First-principles data

[BLYP] orthorhombic MoSi6W2 (space group #69), neutral vacant W site, 27-atom supercell, elemental reference states (remark: doubtful: it includes the strain energy of another functional's geometry): formation energy = 2.33 eV
[DFT-r2SCAN] monoclinic Al3Cu (space group #12), (010)-oriented surface, 5.6 Å thick: work function = 4.45 eV
[PBE+D3(BJ)] 2H-SnS2 (space group P-3m1), under +1% of biaxial strain in the (0001) plane: calculated widest gap near the Fermi level = 1.196 eV, calculated gap between filled and empty levels = 1.196 eV [observed: unstrained SnS2 (hexagonal, P-3m1): band gap 2.22 eV (300 K)]
[DFT-PBE] rhombohedral AlGaNP (space group #160): bulk modulus = 101 GPa
[PBE+D3(BJ)] rhombohedral S2Ta (space group #166), nanosheet, 2 monolayers: mean distance to the nearest neighbour = 2.469 Å, height between the outermost atoms = 9.063 Å, mean spacing of the layers = 5.969 Å
[DFT-r2SCAN] orthorhombic Cu3Ni3Sn2 (space group #25), Zn at the Cu position (site 2 of 2), 1 out of 12: density of states within about 0.4 eV of the Fermi level = 0.504 states/eV per atom
[HSE06@PBE] monoclinic Ge2SSe (space group #11), nanosheet, 3 monolayers: calculated band gap = 1.66 eV [observed: bulk Ge2SSe (alloy, Pnma): band gap 1.38 eV (polarised absorption and photoreflectance)]
[DFT-PBE] Cd2SeTe (space group Cm), Sb substituting for Se (site 3 of 3), 16.7% Sb (remark: doubtful): net spin moment of the cell = 0.192 μB, largest spin moment on one atom = 0.037 μB